Simulation summary

[vdW-DF-cx] Sn4PbGeSi2 (space group I-4): density of states within about 0.4 eV of the Fermi level = 0.092 states/eV per atom
[rev-vdW-DF2] 2H-tungsten(IV) selenide, +0.75% biaxial strain in the (0001) plane: energy relative to the unstrained cell = 1.334 meV/atom, mean in-plane stress, positive in tension = 1.634 GPa
[DFT-PBEsol] HAlO2 (space group R3m): volume = 7.8 Å³ per atom [measured: HAlO2 (Pnma): volume = 7.38 Å³/atom (diffraction)]
[DFT (LDA)] Heusler TiFe2Ga: net magnetic moment = 0.21 μB per atom